{"compound": "O4Rb2W", "space_group": "C2/m, monoclinic", "method": "r2SCAN, of the electrons alone, at long wavelengths", "birefringence": 0.012, "refractive index": 1.594}
{"compound": "Gd2W4O15", "space_group": "P21/c", "method": "HSE06, on the structure from r2SCAN+U+rVV10, of the electrons alone, at long wavelengths", "birefringence": 0.052, "refractive index": 1.797}
{"compound": "O20Sn7Zr3", "space_group": "Cmmm, orthorhombic", "method": "r2SCAN, of the electrons alone, at long wavelengths", "birefringence": 0.120, "refractive index": 2.059}
{"compound": "Hg2Nb2O7 pyrochlore", "method": "r2SCANh, of the electrons alone, at long wavelengths", "birefringence": 0.000, "refractive index": 2.494}
{"compound": "OZn", "method": "r2SCANh, of the electrons alone, at long wavelengths", "birefringence": 0.014, "refractive index": 1.978, "observed": "size of the birefringence = 0.016 (zincite, at 589 nm, uniaxial positive), refractive index = 2.029 (wurtzite, 300 K, one of two principal indices)"}
{"compound": "CuO3Ta", "space_group": "R-3c, rhombohedral", "method": "r2SCANh, of the electrons alone, at long wavelengths", "birefringence": 0.045, "refractive index": 2.582}
{"compound": "NaMgVO4", "space_group": "Cmcm", "method": "r2SCAN+U, of the electrons alone, at long wavelengths", "birefringence": 0.045, "refractive index": 1.797}
{"compound": "geikielite (MgO3Ti)", "space_group": "R-3, rhombohedral", "method": "r2SCAN, of the electrons alone, at long wavelengths", "birefringence": 0.272, "refractive index": 2.094, "observed": "refractive index = 2.19 (geikielite (hexagonal), mean index)"}
{"compound": "Al2O6Sr3", "space_group": "P1, triclinic", "method": "HSE06, of the electrons alone, at long wavelengths", "birefringence": 0.013, "refractive index": 1.638, "observed": "Al2O6Sr3 (phase not stated): refractive index = 1.728 (at 589 nm)"}
{"compound": "O5SrZr2", "space_group": "Pnma, orthorhombic", "method": "r2SCANh, of the electrons alone, at long wavelengths", "birefringence": 0.012, "refractive index": 1.924}
{"compound": "GaAlP2", "space_group": "P-4m2", "method": "B3LYP, of the electrons alone, at long wavelengths", "birefringence": 0.006, "refractive index": 2.842}
{"compound": "Cl6CrIn", "space_group": "C2, monoclinic", "method": "HSE06, on the structure from r2SCAN, of the electrons alone, at long wavelengths", "birefringence": 0.194, "refractive index": 1.789}
{"compound": "ThGeO4", "space_group": "I41/a", "method": "r2SCAN, of the electrons alone, at long wavelengths", "birefringence": 0.001, "refractive index": 2.027, "observed": "ThGeO4 (I41/amd): refractive index = 1.954 (at 589 nm, along c, polarizing microscope)"}
{"compound": "ordered chalcopyrite P2SnZn", "method": "HSEsol, of the electrons alone, at long wavelengths", "birefringence": 0.010, "refractive index": 3.120}
{"compound": "ordered Mg0.25Zn0.75O", "space_group": "Cm, monoclinic", "method": "r2SCANh, of the electrons alone, at long wavelengths", "birefringence": 0.016, "refractive index": 1.886}
{"compound": "GaP", "method": "r2SCANh, of the electrons alone, at long wavelengths", "birefringence": 0.000, "refractive index": 2.981, "observed": "refractive index = 3.3495 (at 600 nm, minimum deviation in a prism)"}
{"compound": "MoO3Y", "space_group": "Pnma, orthorhombic", "method": "HSE06, on the structure from r2SCAN+U+rVV10, of the electrons alone, at long wavelengths", "birefringence": 0.126, "refractive index": 2.306}
{"compound": "rhombohedral Nb2O6Pb", "space_group": "R3m, rhombohedral", "method": "r2SCANh, of the electrons alone, at long wavelengths", "birefringence": 0.003, "refractive index": 2.279, "observed": "refractive index = 2.485 (changbaiite (trigonal), at 589 nm, along c)"}
{"compound": "MgN2Ti", "space_group": "R-3m, rhombohedral", "method": "r2SCANh, of the electrons alone, at long wavelengths", "birefringence": 0.696, "refractive index": 2.989}
{"compound": "Hf2O7Y2 pyrochlore", "method": "r2SCAN0, of the electrons alone, at long wavelengths", "birefringence": 0.000, "refractive index": 1.949}
{"compound": "Ba3O5Si", "space_group": "I4/mcm, tetragonal", "method": "HSE06, of the electrons alone, at long wavelengths", "birefringence": 0.008, "refractive index": 1.839}
{"compound": "K2V3O8", "space_group": "P4bm", "method": "HSE06, on the structure from r2SCAN, of the electrons alone, at long wavelengths", "birefringence": 0.223, "refractive index": 1.780}
{"compound": "AlCdSbTe", "space_group": "R3m, rhombohedral", "method": "HSEsol, of the electrons alone, at long wavelengths", "birefringence": 0.040, "refractive index": 2.950}
{"compound": "α-Al2O3", "space_group": "R-3c", "method": "r2SCAN, of the electrons alone, at long wavelengths", "birefringence": 0.009, "refractive index": 1.749, "observed": "size of the birefringence = 0.008 (corundum, single crystal, visible), refractive index = 1.768 (corundum, at 589.3 nm, birefringent)"}